Simulation summary

Calculations on Pb2P2O7 (C2/m) with DFT (LDA) yield a hole mass (harmonic mean over directions) of 0.799 m_e. Calculations on Tm2O2Se (P-3m1) with PET-OMat-S (machine-learned potential) yield a volume of 16.7 Å³/atom. Calculations on CSe2 (Pbcn) (at 3 GPa) with MACE-MPA-0 (machine-learned potential) (remark: doubtful: it includes the strain energy of another functional's geometry) yield an enthalpy relative to the P42/mnm structure of 2.52 meV/atom. Calculations on Au5NiP (P4/mmm) with DFT (LDA) yield a formation energy of 0.16 eV/atom. Calculations on SnTiO3 (Amm2) with DFT-PBEsol yield a lowest optical phonon at the zone centre (negative if imaginary) of -54.27 cm⁻¹, a mean electronic relative permittivity of 7.685 and a long-wavelength refractive index (mean over directions) of 2.772. With r2SCAN+rVV10, we obtain for Zr2Fe3Ni (R-3m) (remark: not the ground state) a density of states within about 0.2 eV of the Fermi level of 1.088 states/eV per atom, a spin polarisation near the Fermi level of -40.70 % and a largest spin moment on one atom of 2.460 μB. With PET-OMat-S (machine-learned potential), we obtain for Ba2Cu2Cr2TeS5 (Pm) a volume of 22.3 Å³/atom. With DFT (LDA), we obtain for K2PbCl4 (C2/m) (-0.8% isotropic strain within the (001) plane) a theoretical smallest direct gap of 3.285 eV. Calculations on TiRhCoGa (I-4m2) with DFT-PBEsol yield a net magnetic moment of 0.00 μB/atom. With DFT-PBEsol, we obtain for AuVF6 (R-3) (lattice fixed to that of AgVF6) an elastic constant C11 of 14.68 GPa, an elastic constant C12 of 13.73 GPa, an elastic constant C13 of 13.48 GPa, an elastic constant C33 of 26.73 GPa and an elastic constant C44 of -3.73 GPa. Calculations on LaCuOSe (P4/nmm) with r2SCAN+D4 yield a volume of 17.9 Å³/atom. Measurements on LaCuOSe (P4/nmm) find a volume of 18.19 Å³/atom (diffraction). With N12, we obtain for CAsF5N2OS2 (P21/c) (remark: doubtful: it includes the strain energy of another functional's geometry) a formation energy of -1.14 eV/atom. Calculations on C5H4P2O3Te2 (P-1) with rVV10 yield a theoretical smallest direct gap of 0.903 eV. Calculations on RuCo5 (P-62m) with PBEsol+DMFT yield a largest lasting moment of a d shell in the paramagnet of 0.635 μB, a largest instantaneous moment of a d shell of 1.607 μB and a mass enhancement of the quasiparticles of 1.948. With MACE-MPA-0 (machine-learned potential), we obtain for NbMoCo4 (F-43m) a shear modulus (Hill average) of 68.39 GPa, a Young's modulus (Hill average) of 185.2 GPa, an elastic constant C11 of 301.0 GPa, an elastic constant C12 of 167.3 GPa, an elastic constant C44 of 69.45 GPa and a Poisson's ratio (Hill average) of 0.354. Calculations on ZrTi2GeO8 (Cm) (under 2.5 GPa pressure) with GLLB-SC (remark: doubtful) yield a hole mass (harmonic mean over directions) of 5.337 m_e.